First-principles data

V2O3 (C2/m), (100) surface, 9.9 Å film by r²SCAN => calculated VBM–CBM gap 0.00 eV [measured: bulk V2O3 (monoclinic, antiferromagnetic insulator, C2/c): band gap 0.75 eV (single crystal, optical conductivity)]
L12 NbRh3, (3 1 1) facet, d_slab = 4.6 Å by r²SCAN => calculated VBM–CBM gap 0.00 eV
Mg2ZnHg7S6Se4 (C2) by revPBE0 => calculated VBM–CBM gap 1.71 eV
K2Ir2Te3Se (Cm) by PBEsol0 => calculated VBM–CBM gap 2.06 eV
V2Ru2Ga (Cmcm), (1 1 0) facet, d_slab = 5.9 Å by HSE => calculated VBM–CBM gap 0.00 eV
NiAu2Zn (P4mm), (1 1 0) facet, d_slab = 6.0 Å by r2SCAN+rVV10 => calculated VBM–CBM gap 0.00 eV
Hf2VN3 (P-3m1), (10-10) facet, d_slab = 10.8 Å by HSE (remark: doubtful) => calculated VBM–CBM gap 0.00 eV
Fe2PtPd (P4/mmm), (110) surface, 3.8 Å film by HSE => calculated VBM–CBM gap 0.00 eV
V3B2 (Cmcm) by r²SCAN => calculated VBM–CBM gap 0.00 eV [measured: V3B2 (P4/mbm): band gap 0 eV (metallic, no gap)]
ZrFeNi4 (F-43m) by GGA-PBEsol => calculated VBM–CBM gap 0.00 eV
Na2Nb2Se3S (P3m1) by HISS => calculated VBM–CBM gap 1.12 eV
digallium tritelluride (Cc) by OFR2 => calculated VBM–CBM gap 0.82 eV [measured: Ga2Te3 (F-43m): band gap 1.1 eV (298 K)]
Pd5AuAs (P4/mmm) by rMS-RPBEl => calculated VBM–CBM gap 0.00 eV
Rb2LiRhBr6 (P-3m1), (11-20) facet, d_slab = 10.9 Å by HSE => calculated VBM–CBM gap 2.78 eV
Np2Ni2In (P4/mbm) by vdW-DF2 (remark: not the ground state) => calculated VBM–CBM gap 0.00 eV
Au9Cu2Ag (Cmmm) by HSE => calculated VBM–CBM gap 0.00 eV
CsYMnBr6 (P312), (11-20) surface, 3.5 Å film by LDA+U+SOC => calculated VBM–CBM gap 3.06 eV
AuBi2Sb (R-3m), (11-20) facet, d_slab = 10.7 Å by HSE => calculated VBM–CBM gap 0.00 eV
Lu2Cu2In (P4/mbm) by WC => calculated VBM–CBM gap 0.00 eV
BaMgBiH (P4/nmm), (100) surface, 7.1 Å film by HISS => calculated VBM–CBM gap 1.25 eV
BaSeP2O8 (C2/m) by BLYP+D3 => calculated VBM–CBM gap 2.34 eV
GeSnSTe (Cm) by HSE (remark: doubtful: the result may have an error that comes from the set-up or the analysis) => calculated VBM–CBM gap 0.38 eV
Ba2Pd2Se3S (Pm) by GW (G0W0 from r2SCAN) => calculated VBM–CBM gap 0.84 eV
ScHf4Rh5 (P4/mmm), (1 1 0) facet, d_slab = 9.2 Å by HSE => calculated VBM–CBM gap 0.00 eV